Computed values

Q: What does LAK give for bismuth copper oxyselenide in P4/nmm?
A: The G (polycrystalline average) is 23.9 GPa, the effective isotropic Young modulus Y is 64.4 GPa, the Poisson's ratio (polycrystalline average) is 0.350, the C11 is 135 GPa, the C12 is 55.3 GPa and the C13 is 46.9 GPa.
Measurements on it find a Young's modulus of 76.5 GPa (298 K) and a Poisson's ratio of 0.25.

Task: estimate the DFT-PBE result for calcium hexaboride in Pm3̄m.
Answer: G (polycrystalline average) 84.8 GPa, effective isotropic Young modulus Y 214 GPa, Poisson's ratio (polycrystalline average) 0.262, C11 433 GPa, C12 8.4 GPa and C13 8.4 GPa
In the lab, CaB6 (Pm-3m) shows a Young's modulus of 451.11 GPa (293 K).

Task: estimate the PBE+D3 result for TlSe-type thallium indium diselenide.
Answer: G (polycrystalline average) 15.1 GPa, effective isotropic Young modulus Y 38.6 GPa, Poisson's ratio (polycrystalline average) 0.278, C11 45.4 GPa, C12 17.2 GPa and C13 16.3 GPa
Measurements on it find a C11 of 42.11 GPa (single crystal, ultrasonic pulse-echo overlap), a C12 of 12.59 GPa (single crystal, ultrasonic pulse-echo overlap) and a C13 of 8.93 GPa (single crystal, ultrasonic pulse-echo overlap).

Q: What does DFT (LDA) give for trinickel phosphide in I4̄?
A: The G (polycrystalline average) is 67.5 GPa, the effective isotropic Young modulus Y is 186 GPa, the Poisson's ratio (polycrystalline average) is 0.376, the C11 is 318 GPa, the C12 is 220 GPa and the C13 is 207 GPa.

Q: What does rev-vdW-DF2 give for chalcopyrite CuGaTe2 in I-42d?
A: The G (polycrystalline average) is 24.0 GPa, the effective isotropic Young modulus Y is 62.1 GPa, the Poisson's ratio (polycrystalline average) is 0.293, the C11 is 70.8 GPa, the C12 is 40.3 GPa and the C13 is 39.7 GPa.
Measurements on CuGaTe2 (I-42d) find a Young's modulus of 60.4 GPa (chalcopyrite, ultrasound).

Q: What does r2SCAN+rVV10 give for D024 Ni₃Ti?
A: The G (polycrystalline average) is 111 GPa, the effective isotropic Young modulus Y is 286 GPa, the Poisson's ratio (polycrystalline average) is 0.284, the C11 is 381 GPa, the C12 is 152 GPa and the C13 is 127 GPa.

Q: What does r2SCANh give for europium in Im3̄m?
A: The G (polycrystalline average) is 11.1 GPa, the effective isotropic Young modulus Y is 26.4 GPa and the Poisson's ratio (polycrystalline average) is 0.188.
Measurements on Eu (bcc, Im-3m) find a shear modulus of 7.9 GPa (300 K), a Young's modulus of 18.2 GPa and a Poisson's ratio of 0.167.

Q: What does r2SCAN+D3 give for cubic strontium chloride?
A: The G (polycrystalline average) is 15.7 GPa, the effective isotropic Young modulus Y is 41.6 GPa, the Poisson's ratio (polycrystalline average) is 0.324, the C11 is 76.7 GPa, the C12 is 20.6 GPa and the C13 is 20.6 GPa.
Experiment gives it a shear modulus of 14.41 GPa (fluorite, single crystal, 298 K, isotropic Hill average from single-crystal elastic constants, Brillouin scattering), a Poisson's ratio of 0.313 (fluorite, single crystal, 300 K, isotropic Hill average from single-crystal elastic constants, ultrasonic pulse), a C11 of 70.2 GPa and a C12 of 17.3 GPa (195 K, ultrasonic pulse echo).

Q: What does r2SCANh give for dolomite calcium magnesium carbonate?
A: The G (polycrystalline average) is 48.6 GPa, the effective isotropic Young modulus Y is 126 GPa, the Poisson's ratio (polycrystalline average) is 0.292, the C11 is 216 GPa, the C12 is 72.8 GPa and the C13 is 63.2 GPa.
When it is measured, the shear modulus is 45 GPa (dolomite, isotropic polycrystal average), the Young's modulus is 116.6 GPa (dolomite), the Poisson's ratio is 0.292 (trigonal, 298 K, Hill average of single-crystal stiffnesses, ultrasonic pulse), the C11 is 206 GPa (Brillouin scattering), the C12 is 69 GPa (Brillouin scattering) and the C13 is 57.4 GPa (dolomite).

Task: estimate the HSE06+D3 result for CaCu5-type lanthanum pentanickel.
Answer: G (polycrystalline average) 62.5 GPa, effective isotropic Young modulus Y 164 GPa, Poisson's ratio (polycrystalline average) 0.311, C11 234 GPa, C12 129 GPa and C13 81.6 GPa
Experiment gives it a shear modulus of 55.5 GPa (single crystal), a Young's modulus of 162.8 GPa (0 K, resonant ultrasound), a Poisson's ratio of 0.31 (ultrasound), a C11 of 190 GPa (hexagonal), a C12 of 96.9 GPa (hexagonal) and a C13 of 84.8 GPa (hexagonal).

Task: estimate the DFT (LDA) result for hexagonal close-packed technetium.
Answer: G (polycrystalline average) 157 GPa, effective isotropic Young modulus Y 408 GPa, Poisson's ratio (polycrystalline average) 0.302, C11 555 GPa, C12 260 GPa and C13 210 GPa
When Tc (P63/mmc) is measured, the shear modulus is 122 GPa (hcp, polycrystal, 298 K), the Young's modulus is 322 GPa (hcp) and the Poisson's ratio is 0.309 (hcp, polycrystal, 298 K).

Q: What does vdW-DF-cx give for CeCu₂Si₂ in I4/mmm?
A: The G (polycrystalline average) is 77.5 GPa, the effective isotropic Young modulus Y is 193 GPa, the Poisson's ratio (polycrystalline average) is 0.242, the C11 is 223 GPa, the C12 is 57.7 GPa and the C13 is 89.9 GPa.

Q: What does optB88-vdW give for strontium nitrate in Pa3̄?
A: The G (polycrystalline average) is 13.8 GPa, the effective isotropic Young modulus Y is 36.9 GPa, the Poisson's ratio (polycrystalline average) is 0.336, the C11 is 48.3 GPa, the C12 is 32.2 GPa and the C13 is 32.2 GPa.
In the lab, Sr(NO3)2 (Pa-3) shows a shear modulus of 11.5 GPa (293 K, Hill average of single-crystal elastic constants), a Young's modulus of 30.9 GPa (293 K, Hill average of single-crystal elastic constants), a Poisson's ratio of 0.302 (298 K, Hill average of single-crystal elastic constants), a C11 of 42.55 GPa (cubic, single crystal, 293 K) and a C12 of 29.21 GPa (293 K, ultrasonic).

Q: What does rev-vdW-DF2 give for hexagonal magnesium diboride?
A: The G (polycrystalline average) is 120 GPa, the effective isotropic Young modulus Y is 284 GPa, the Poisson's ratio (polycrystalline average) is 0.183, the C11 is 426 GPa, the C12 is 58.1 GPa and the C13 is 36.8 GPa.
Experimentally, MgB2 (P6/mmm) has a shear modulus of 115.6 GPa (polycrystal, 295 K, resonant ultrasound spectroscopy), a Young's modulus of 385 GPa (single crystal, 60 mN load, inclusion grains in sintered sample, nanoindentation) and a Poisson's ratio of 0.181 (ceramic, resonant ultrasound spectroscopy).

Q: What does B3LYP give for δ-aluminum oxyhydroxide in Pmn2₁?
A: The G (polycrystalline average) is 124 GPa, the effective isotropic Young modulus Y is 286 GPa, the Poisson's ratio (polycrystalline average) is 0.158, the C11 is 426 GPa, the C12 is 73.7 GPa and the C13 is 113 GPa.
As measured, it has a shear modulus of 145.2 GPa (single crystal, Brillouin scattering).

Q: What does RPBE give for bütschliite C₂CaK₂O₆?
A: The G (polycrystalline average) is 16.3 GPa, the effective isotropic Young modulus Y is 40.9 GPa, the Poisson's ratio (polycrystalline average) is 0.253, the C11 is 86.8 GPa, the C12 is 22.4 GPa and the C13 is 9.9 GPa.